Calculated properties

r²SCAN predicts that Pb4SiGe3 (#156) has an energy of formation of 0.3 eV per atom.

HSE predicts that GaBiSe4 (#65) (remark: doubtful: it relaxed to a cell whose proportions differ from the given one's by over 8%) has a calculated band gap of 0.0 eV.

MACE-MPA-0 (machine-learned potential) gives Mg3MnFe2Pt6 (Cmmm) (remark: not the ground state) a shear modulus (Hill average) of 70.05 GPa, a Young's modulus (Hill average) of 182.0 GPa, a highest zone-centre vibration of the computed cell of 310.9 cm⁻¹, an energy of mixing from MgFePt2 and MgMnPt2 in the P4/mmm structure of 4.388 meV/atom, a Poisson's ratio (Hill average) of 0.299 and a longitudinal speed of sound in a polycrystal of 4.353 km/s.

HSE gives Lu3CoNi2 (#123) a calculated band gap of 0.0 eV.

HSE predicts that Ba2ZrSnO6 (Fm-3m) (at 3 GPa) has a calculated smallest direct gap of 6.149 eV. Measurements on BaZr0.5Sn0.5O3 (alloy, Pm-3m) at ambient pressure find a band gap of 4.2 eV (UV-vis diffuse reflectance at room temperature).

GGA-PBEsol gives AuAg2Zn (#119) an energy of formation of -0.1 eV per atom.

DD-RSH-CAM predicts that Sr2ScBiO6 (R-3) (on the lattice of Ba2ScBiO6) has a calculated smallest direct gap of 4.578 eV.

RPA@r²SCAN gives CsTlBr2 (#166) an energy of formation of -1.6 eV per atom.